TlSrPS4 (Pnma): calculated and measured properties

Volume
- lab: 25.50 Å³/atom (293 K, diffraction)
- calculated, r2SCAN meta-GGA: 26.16 Å³/atom
- calculated, r²SCAN+rVV10: 25.31 Å³/atom